crystal & symmetry & theory & remark & ΔE$_f$ [eV per atom] & experimental value \\
\hline
HfTiO4 & P21/m & LAK & doubtful: it includes the strain energy of another functional's geometry & -3.59 & HfTiO4 (orthorhombic alpha-PbO2 type, disordered, Pbcn): formation enthalpy = -2034 kJ/mol (powder, 298 K, oxide-melt solution calorimetry with tabulated oxide enthalpies) \\
SnPb$_3$I$_8$ & P2/m & PET-MAD-S 1.6+D3(BJ) (machine-learned potential) & - & -0.94 & - \\